MACE-MPA-0 (machine-learned potential) gives the (111) surface of PdRu3 (Pm-3m) (17.5 Å film) a surface formation energy of 1.92 J/m².
r2SCAN meta-GGA predicts that the (11-20) surface of Ta2Nb2C3 (R3m) (7.8 Å film) has a DOS within ~0.2 eV of EF of 0.580 states/eV per atom.
DFT (PBE) gives vacancy-ordered double perovskite Cs₂PbCl₆ a calculated lowest direct band-gap energy E_dir of 1.347 eV.
PET-MAD-S 1.6 (machine-learned potential) gives Ta₂WMo₂ (C2/m) a frequency of the lowest Γ-point optical mode (negative values denote imaginary frequencies) of 105.2 1/cm.
PW91 predicts that a (112̄0) slab of A7 Sb (10.9-Å-thick slab) (remark: doubtful: it includes the strain energy of another functional's geometry) has a surface formation energy of 0.37 J/m².
PBE0@PBE predicts that a (100) slab of In₂Al₃As₅ (Imm2) (6.2-Å-thick slab) has a calculated band gap Eg of 1.55 eV.
DFT (PBEsol) predicts that a (010) slab of AgGaSSe (Cc) (4.1-Å-thick slab) has a mean NN distance of 2.352 Å, a vertical distance between the film's topmost and bottommost nuclei of 3.331 Å and a smallest interatomic separation of 2.263 Å.
DFT (PBEsol) gives PdNiGe₂ (Pmn2₁) a K0 of 144 GPa.
DFT-LDA predicts that CuGa₂SiN₄ (P6̄m2) has a DOS within ~0.4 eV of EF of 0.167 states/eV per atom.
optB88-vdW gives Al substituting for Sn in wurtzite SnC (P63mc) (1 in 18) a substitutional energy of -1.18 eV.
r2SCAN+rVV10 gives a 2D sheet of As₂Se₃ (C2/m) (number of layers: 2) an ionization energy of 5.32 eV.
DFT (PBEsol) predicts that a thin film exposing the (101̄0) face of InN (thickness of about 12 Å, with substitution of the outermost In by Al) has an ionization energy of 5.25 eV.
PBEsol+D3(BJ) gives a 2D sheet of InS (C2/m) (number of layers: 3) an ionization energy of 5.82 eV.
PET-OMat-S (machine-learned potential) gives Fe₇WNi₂ (Amm2) a formation energy per atom of 0.03 eV/atom.
DFT (PBE) gives an iron substitutional on molybdenum in 2H-MoTe₂ (1-in-8 doping, with -2% equibiaxial strain parallel to (0001)) a net magnetic moment of the simulation cell (spin only) of 0.000 Bohr magnetons and a maximum atom-resolved spin moment of 0.000 Bohr magnetons.
HSE06 hybrid DFT predicts that MgSnO₂ (Cm) has a calculated widest DOS gap near the Fermi level EF of 2.562 eV and a calculated E_LUMO − E_HOMO of 2.562 eV.
DFT (PBEsol) gives an yttrium substitutional on strontium in SrAl₄ (I4/mmm) (on 1 of 5 sublattice sites) a DOS within ~0.4 eV of EF of 0.374 states/eV per atom.
WC gives bcc Cs (remark: doubtful: the pseudopotential, basis or grid may have caused an error) a volume of 80.6 Å³ per atom. As measured, it has a volume of 110.45 Å³/atom (5 K, diffraction).
MACE-MPA-0 (machine-learned potential) predicts that a (112̄0) slab of TiSiC₂ (P3m1) (4.8-Å-thick slab) has a surface formation energy of 1.95 J/m².
DFT (PBEsol) predicts that Pb₄HfTiSn₂O₁₂ (I4mm) has a formation energy per atom of -2.01 eV/atom.
PBEsol+D3(BJ) predicts that a (100) slab of Al₂CO (Ima2) (7.9-Å-thick slab) has an EA of 4.62 eV.
DFT (PBEsol) gives a 2D sheet of GeTiO₃ (R3̄) (number of layers: 2) an EA of 3.97 eV.
SCAN predicts that the (0001) surface of β-Ge3N4 (P63/m) (6.2 Å film) (remark: doubtful: it includes the strain energy of another functional's geometry) has a surface formation energy of 2.20 J/m².
rigid-ion Morse (force field) gives CoNiTi₂O₆ (R3) a volume of 10.5 Å³ per atom.
HSE06@PBE predicts that a (112̄0) slab of Cd₂ZnSeTe₂ (P3m1) (8.8-Å-thick slab) has a calculated lowest direct band-gap energy E_dir of 2.158 eV.
MACE-MPA-0 (machine-learned potential) gives CaGa₂Si₂ (I4/mmm) a highest zone-center phonon frequency of the computed cell of 216.2 1/cm.
DFT-LDA gives a (112̄0) slab of FePtNi (P3m1) (6.7-Å-thick slab) a DOS within ~0.2 eV of EF of 1.055 states/eV per atom, a spin polarization ratio near the Fermi energy of -48.95 % and a maximum atom-resolved spin moment of 3.102 Bohr magnetons.
DFT (PBE) predicts that the (0001) surface of Mn3Sn (P63/mmc) (4.3 Å film) (remark: doubtful) has a surface formation energy of 1.47 J/m².
PET-OMAD-S (machine-learned potential) gives the (11-20) surface of CdZn3O4 (P3m1) (6.7 Å film) a surface formation energy of 0.85 J/m².
DFT (PBE) predicts that a neutral Cu vacancy in Cu2ScGaO4 (P-3m1) (32-atom cell) has a calculated E_LUMO − E_HOMO of 0.000 eV.
DFT (PBEsol) gives rutile VO₂ (P4₂/mnm) a DOS within ~0.2 eV of EF of 0.503 states/eV per atom, a spin polarization ratio near the Fermi energy of 83.25 % and a maximum atom-resolved spin moment of 0.801 Bohr magnetons.
PBE+D3(BJ) predicts that a neutral indium-site vacancy (site 1 of 4) in In₄TeSeS₂ (P3m1) (32-atom host supercell) has an average outward displacement of the defect's nearest neighbors of -0.734 Å and a largest displacement magnitude among host-lattice atoms of 2.609 Å.